Simulation summary

PbSrFeBiO6 [F-43m], at a pressure of 9 GPa by DFT-r2SCAN (remark: not the ground state) => net spin moment 0.49 μB/atom
NaNiMo2O8 [P2/c] by PBE+U => net spin moment 0.08 μB/atom
BiMnCrO6 [P42nm] by DFT-r2SCAN => net spin moment 0.00 μB/atom
HfV2N3 [P-3m1], fixed HfZr2N3 cell by DFT-PBE => net spin moment 0.17 μB/atom
Fe4Pt5Ni7 [P-4m2] by DFT (LDA) => net spin moment 1.14 μB/atom
trirutile-type lithium hexafluoromolybdate(IV) by DFT-PBEsol => net spin moment 0.22 μB/atom
L10 NiFe [P4/mmm] by DFT-PBE => net spin moment 1.64 μB/atom; vs experiment: NiFe (alloy, Fm-3m): saturation moment per atom 1.64 μB (magnetic induction)
Nb3VO8 [Cmmm], -1% uniaxial deformation along [010] by DFT-r2SCAN (remark: not the ground state) => net spin moment 0.33 μB/atom
LaFeZn2 [P4/mmm] by RPBE (remark: not the ground state) => net spin moment 0.52 μB/atom
CuMnO2 [P-1], (100) plane strained biaxially by +1.2% by DFT-PBEsol => net spin moment 0.00 μB/atom
HfZrMo2O8 [C222] by DFT-PBEsol => net spin moment 0.29 μB/atom
Fe2PtNi [P2/m], +3% uniaxial deformation along [010], cell otherwise fixed by WC => net spin moment 1.67 μB/atom
MnBiTe3 [C2/m] by DFT-PBE => net spin moment 0.00 μB/atom
CsTiBr3 [P63/mmc], +3% uniaxial deformation along [1-100] by revPBE => net spin moment 0.30 μB/atom
FeLa2BiO6 [R-3] by DFT-PBE => net spin moment 0.49 μB/atom
Fe3PtNi [P4mm], +1.6% uniaxial strain along [001] by DFT-PBEsol (remark: doubtful) => net spin moment 1.80 μB/atom
Hf3Ti6Cr4Ni [P63/mmc] by DFT-PBE => net spin moment 0.00 μB/atom
tetragonal molybdenum dioxide, -3% uniaxial deformation along [110] by DFT (LDA) => net spin moment 0.56 μB/atom
Ca2FeTaO6 [P4/mmm] by WC (remark: doubtful) => net spin moment 0.31 μB/atom
Cu2Co3Pt [Cmmm] by SCAN => net spin moment 1.02 μB/atom
Bi2RuFeO6 [R3] by DFT-PBE => net spin moment 0.48 μB/atom
W2TaReS8 [P-6m2], -1% uniaxial deformation along [11-20] by r2SCAN+D3(BJ) => net spin moment 0.06 μB/atom
K2FeCoSe4 [C2], (001) plane strained biaxially by +2.4% by DFT-PBE => net spin moment 0.13 μB/atom
VSnSe4 [P-3m1] by r2SCAN+rVV10 => net spin moment 0.18 μB/atom